Calculated properties

With DFT-PBE, we obtain for rhombohedral ordered AlP₀.₄As₀.₄Sb₀.₂ [R3m] a mean atomic volume of 23.6 Å³/atom.
Calculations on monoclinic Ba₂Bi₂O₂Se₃ [C2/m] (uniaxial strain ε = -0.75% along [010]) with DFT-PBEsol yield a mean atomic volume of 26.0 Å³/atom. Experimentally, unstrained Ba2Bi2O2Se3 (P21/c) has a volume of 26.45 Å³/atom (295 K, diffraction).
Calculations on trigonal B₂AsSb [P3m1] (ε_biax = -0.8% in the (0001) plane) with PET-OMAD-S (machine-learned potential) yield a mean atomic volume of 15.5 Å³/atom.
Calculations on Ta3CN2 [R32] with MACE-MPA-0 (machine-learned potential) yield a mean atomic volume of 11.2 Å³/atom.
With GFN1-xTB (tight binding), we obtain for monoclinic ordered Hf₀.₂₅Ti₀.₇₅O₂ [Pm] (ε_biax = +2% in the (001) plane) (remark: doubtful: it relaxed to a cell whose proportions differ from the given one's by over 8%) a mean atomic volume of 15.9 Å³/atom.
With PET-MAD-S 1.6 (machine-learned potential), we obtain for hexagonal ScHf₅ [P6̄2m] (at a pressure of 1 GPa) a mean atomic volume of 22.4 Å³/atom.
Calculations on monoclinic Ir₂PtNiSi₄ [Pm] with PET-OMat-S (machine-learned potential) yield a mean atomic volume of 14.3 Å³/atom.
With DFT-PBE, we obtain for tetragonal MoPb₂ [I4/mmm] a mean atomic volume of 22.5 Å³/atom.
With PET-OMat-S (machine-learned potential), we obtain for hexagonal ScWAs₂ [P6̄m2] (at a pressure of 7.5 GPa) a mean atomic volume of 17.8 Å³/atom.
With DFT-PBEsol, we obtain for ZrMoGeSi3 [Amm2] (-2.25% uniaxial strain along [100]) a mean atomic volume of 14.9 Å³/atom.
With DFT-PBE, we obtain for tetragonal AlPO₄ (aluminum orthophosphate) [I4̄] a mean atomic volume of 16.0 Å³/atom. When it is measured, the volume is 12.94 Å³/atom (diffraction).
Calculations on tetragonal TaP (tantalum monophosphide) [I4₁md] with PET-OMat-S (machine-learned potential) yield a mean atomic volume of 15.9 Å³/atom.
With DFT-r2SCAN, we obtain for monoclinic ordered Sn₀.₆₂₅Ge₀.₃₇₅ [Cm] (uniaxial strain ε = +1% along [010]) a mean atomic volume of 30.6 Å³/atom.
With DFT-PBE, we obtain for orthorhombic MoIrSiGe [Pmm2] (at a pressure of 3 GPa) a mean atomic volume of 14.1 Å³/atom.
Calculations on tetragonal ordered Ge₀.₅Sn₀.₅O [P4mm] with DFT (LDA) yield a mean atomic volume of 15.2 Å³/atom.
With DFT-PBE, we obtain for CuAu-I ordered In₀.₅Ga₀.₅As [P4̄m2] (uniaxial strain ε = -1.5% along [110]) a mean atomic volume of 26.5 Å³/atom.
With DFT (LDA), we obtain for trigonal HfCrSb₂ [P3̄m1] (ε_biax = -1% in the (0001) plane) a mean atomic volume of 21.0 Å³/atom.
With DFT-PBEsol, we obtain for rhombohedral Co₃TeO₆ (cobalt orthotellurate) [R3] (remark: not the ground state) a mean atomic volume of 10.5 Å³/atom. Experiment gives Co3TeO6 (C2/c) a volume of 11.28 Å³/atom (292 K, diffraction).
Calculations on orthorhombic ThAu [Cmcm] (ε_biax = +1.5% in the (001) plane) with SevenNet-l3i5 (machine-learned potential) yield a mean atomic volume of 26.6 Å³/atom.
Calculations on MgCdCo4O8 [F-43m] with CHGNet 0.3.0 (machine-learned potential) yield a mean atomic volume of 10.4 Å³/atom.
With DFT-PBEsol, we obtain for monoclinic Cd₅HgS₃Se₃ [Cm] a mean atomic volume of 26.6 Å³/atom.
Calculations on rhombohedral Be₃MgS₃Se [R3m] with DFT-PBEsol yield a mean atomic volume of 16.7 Å³/atom.
Calculations on Sn2GeSi [P-4m2] (+0.5% biaxial strain in the (001) plane) with PBE+D3(BJ) yield a mean atomic volume of 28.4 Å³/atom.
Calculations on tetragonal Sr₃ZrRuO₇ [I4mm] with DFT-PBE yield a mean atomic volume of 14.4 Å³/atom.
Calculations on tetragonal CoCuAl [I4mm] with RPBE yield a mean atomic volume of 12.4 Å³/atom.
With PET-MAD-S 1.6+D3(BJ) (machine-learned potential), we obtain for rhombohedral ScGaO₃ [R3c] a mean atomic volume of 10.6 Å³/atom.
Calculations on orthorhombic TaNbO₅ [Pmn2₁] (ε_biax = -1.5% in the (001) plane) with SevenNet-0 (machine-learned potential) yield a mean atomic volume of 14.2 Å³/atom.
Calculations on fcc cobalt metal (ε_biax = +1.2% in the (001) plane) with DFT-PBE yield a mean atomic volume of 11.1 Å³/atom. Experiment gives unstrained Co (Fm-3m) a volume of 11.13 Å³/atom (diffraction).
Calculations on SnSiGe2 [P3m1] (P3m1 order with 33% unlike pairs) with DFT-PBE yield a mean atomic volume of 25.8 Å³/atom.
With DFT-PBEsol, we obtain for rhombohedral InGaZnO₄ (indium gallium zinc oxide) [R3m] (uniaxial strain ε = -0.5% along [112̄0]) a mean atomic volume of 11.7 Å³/atom.
Calculations on B20 CoGe [P213] (at 10 GPa) with DFT (LDA) yield a mean atomic volume of 11.1 Å³/atom.
With DFT-PBEsol, we obtain for monoclinic ZrPdNi₂Si₄ [Pm] (ε_biax = +1.5% in the (001) plane) a mean atomic volume of 14.1 Å³/atom.